Benchmark for BaCa2(CO3)2F2 (Cmcm)

Density: experiment: 3.62 g/cm³ (podlesnoite); 3.6 g/cm³ (podlesnoite, calculated from X-ray cell) | calculated: r2SCAN+rVV10 3.7 g/cm³; r²SCAN 3.63 g/cm³; HSE06 3.57 g/cm³
Volume: experiment: 13.27 Å³/atom (diffraction) | calculated: r2SCAN+rVV10 12.97 Å³/atom; HSE06 13.45 Å³/atom; r²SCAN 13.22 Å³/atom